Computed values

At the PBE+U level, TmEuCo12As7 (space group P-6) shows a volume of 13.6 Å³/atom.
At the PET-OMat-S (machine-learned potential) level, Ni3AgCu2Sn2 (space group Cmmm, #65) (+0.8% equibiaxial strain in (100)) shows a volume of 14.4 Å³/atom.
At the PET-OMAD-S+D3(BJ) (machine-learned potential) level, Ca3Zn6As3BiP2 (space group P31m, #157) (+1.6% uniaxial strain parallel to [11-20]) shows a volume of 19.9 Å³/atom.
At the GGA-PBEsol level, LaYLu2O6 (space group Pm) (-2% uniaxial strain along [100]) shows a volume of 13.5 Å³/atom.
At the GFN1-xTB (tight binding) level, Si8Ge7C (space group F-43m, #216) shows a volume of 21.3 Å³/atom.
According to PET-OMat-S (machine-learned potential), TiWCo3Ni3 (space group Pmm2) has a volume of 11.7 Å³/atom.
According to GGA-PBE, CdHgZn2S4 (space group P3m1) (-1% biaxial strain in the (0001) plane) has a volume of 23.0 Å³/atom.
According to WC, Na6CTe (space group Pmmm, #47) has a volume of 31.9 Å³/atom.
At the PBE+U level, MnHfNb2O8 (space group P2, #3) shows a volume of 12.3 Å³/atom.
According to r²SCAN, ScB2As3 (space group Cmc2_1, #36) (under an applied pressure of 16 GPa) has a volume of 14.8 Å³/atom.
According to EAM (force field), W2Co3Ag (space group R-3m, #166) has a volume of 14.0 Å³/atom.
When CaZn2P2 (P-3m1) is measured, the volume is 19.31 Å³/atom (diffraction). According to GGA-PBEsol, CaZn2P2 (space group P-3m1, #164) has a volume of 18.5 Å³/atom.
At the PET-MAD-S 1.6 (machine-learned potential) level, GaSi11 (space group Cm, #8) shows a volume of 15.5 Å³/atom.
According to GGA-PBEsol, Mn2SiB (space group Pmn21) has a volume of 10.0 Å³/atom.
At the GGA-PBEsol level, Co8SiGe3 (space group Imm2) shows a volume of 10.9 Å³/atom.
According to rev-vdW-DF2, CdSn2CuO4 (space group P4mm) (at 2 GPa) has a volume of 15.4 Å³/atom.
At the GGA-PBEsol level, BaCaZr2O6 (space group Imm2, #44) shows a volume of 13.8 Å³/atom.
According to r²SCAN, RuPtNi2Si4 (space group Pm, #6) has a volume of 13.2 Å³/atom.
At the GGA-PBE level, Ta2GeTe (space group Imm2, #44) (+3% equibiaxial strain in (010)) shows a volume of 20.4 Å³/atom.
According to GGA-PBE, BaFe2TiO6 (space group R3, #146) has a volume of 12.2 Å³/atom.
At the MACE-MPA-0 (machine-learned potential) level, Hf2TaNbC4 (space group C2/m, #12) (+3% equibiaxial strain in (001)) shows a volume of 12.3 Å³/atom.
Measurements on unstrained AlSb (F-43m) find a volume of 28.86 Å³/atom (diffraction). At the PET-OMat-S (machine-learned potential) level, wurtzite AlSb (space group P6_3mc, #186) (-1% equibiaxial strain in (10-10)) shows a volume of 29.8 Å³/atom.
As measured, TaC (Fm-3m) has a volume of 11.04 Å³/atom (diffraction). According to optB88-vdW, TaC (space group R3m, #160) has a volume of 13.1 Å³/atom.
At the r²SCAN level, Nb2CSi (space group Pmmn, #59) (under an applied pressure of 4 GPa) shows a volume of 13.9 Å³/atom.
At the SevenNet-0 (machine-learned potential) level, MnMoCN (space group P-6m2) shows a volume of 9.6 Å³/atom.
At the GGA-PBE level, ordered CdSe0.5Te0.5 (space group R3m, #160) shows a volume of 33.0 Å³/atom.
According to MACE-MPA-0 (machine-learned potential), Sr2RuSnO6 (space group C2/m, #12) has a volume of 13.3 Å³/atom.
Measurements on unstrained LaAlO3 (Pm-3m) find a volume of 11.08 Å³/atom (diffraction). According to PET-OMAD-S (machine-learned potential), cubic LaAlO3 (space group Pm-3m, #221) (+3% uniaxial strain parallel to [110]) has a volume of 11.1 Å³/atom.
At the GGA-PBEsol level, Ba2TiSnO6 (space group P4/mmm, #123) (+3% uniaxial strain parallel to [110]) shows a volume of 13.5 Å³/atom.
At the PBE+U level, BiRh2CrO6 (space group R3) shows a volume of 12.0 Å³/atom.
At the SevenNet-l3i5 (machine-learned potential) level, SrAl2ZrO6 (space group R32) shows a volume of 10.5 Å³/atom.
According to GGA-PBEsol, YAl3N4 (space group P3m1, #156) has a volume of 12.1 Å³/atom.